DFT (PBE) predicts that alpha-quartz GeO₂ ((0001) biaxial strain, ε = -1.2%) has a lowest zone-center optical phonon frequency (negative if imaginary) of 116.7 1/cm, a ⟨ε_∞⟩ of 3.157, a long-wavelength index of refraction (isotropic average) of 1.777 and a birefringence n_∥ − n_⊥ relative to the optic axis of 0.039. As measured, unstrained GeO2 (P42/mnm) has an electronic permittivity of 4.4 (along c). As measured, unstrained GeO2 (hexagonal, P3121) has a size of the birefringence of 0.04. As measured, unstrained GeO2 (quartz, P3121) has a refractive index of 1.735.
TPSS predicts that a sheet of InGaSe2 (remark: doubtful) has an electron affinity χ of 4.26 eV.
revPBE gives a sheet of GeAsSe an electron affinity χ of 3.62 eV.
GFN1-xTB (tight binding) gives trigonal ordered W₀.₅Mo₀.₅S₁.₇₅Te₀.₂₅ (P3m1, trigonal) ((0001) biaxial strain, ε = +0.75%) a total energy per atom referenced to zero strain of 1.286 meV/atom and an average in-plane stress (tensile positive) of 1.557 GPa.
DFT (PBEsol) gives CsTiBr3 (P63/mmc) an enthalpy of formation of -1.57 eV atom⁻¹.
DFT (PBE) gives monoclinic ordered PtNiSi₀.₅Ge₁.₅ (Pm, monoclinic) (ε_[001] = +1%, uniaxial) a N(E) within ~0.2 eV of E_F of 0.401 states/eV per atom, a total energy per atom referenced to zero strain of 0.660 meV/atom and a uniaxial stress (tension positive) of 1.208 GPa.
r2SCAN meta-GGA predicts that orthorhombic ordered Si₀.₅Sn₀.₅ (Iba2, orthorhombic) has a N(E) within ~0.2 eV of E_F of 0.154 states/eV per atom.
PET-MAD-S 1.6 (machine-learned potential) gives θ-Al2O3 (C2/m) (+1% biaxial strain in the (001) plane) a total energy per atom referenced to zero strain of 2.361 meV/atom and an average in-plane stress (tensile positive) of 4.011 GPa.